First-principles data

compound & symmetry & case & method & remark & result & measured \\
\hline
Ca$_2$HgI$_4$ & #166 & - & r2SCAN & doubtful: it includes the strain energy of another functional's geometry & E$_{form}$ -1.7 eV/atom & - \\
SnGeSi4 & Cm & - & PBEsol & - & lowest optical phonon frequency at Γ (imaginary shown as negative) 77.36 cm-1; lattice thermal conductivity (κ$_{xx}$ + κ$_{yy}$ + κ$_{zz}$)/3 at room temperature 28.68 W m-1 K-1; average lattice thermal conductivity of the isotopically pure crystal at room temperature 31.20 W m-1 K-1 & - \\
2H-WSe2 & P63/mmc & - & r2SCAN+D3(BJ) & - & average volume per atom 21 Å^3/atom & volume 20.26 Å³/atom (diffraction) \\
Cs$_2$AcLaSe$_4$ & #10 & - & PBEsol & without LO-TO splitting & highest Γ-point phonon frequency 150 cm-1 & - \\
HfZrGe$_2$Sb$_2$ & #74 & - & PBEsol & - & average volume per atom 20 Å^3/atom & - \\
K₂Li₄LaAcAs₄ & C2/m & (001) in-plane biaxial strain of -0.5% & PBEsol & without LO-TO splitting & highest Γ-point phonon frequency 389 cm-1 & - \\
Ti4WRu3 & P4/mmm & - & mBEEF & - & average volume per atom 15 Å^3/atom & - \\
ordered Ti$_{2.5}$Hf$_{0.5}$Sb & #115 & - & PET-OMat-S (machine-learned potential) & - & lowest optical phonon frequency at Γ (imaginary shown as negative) 84.22 cm-1 & - \\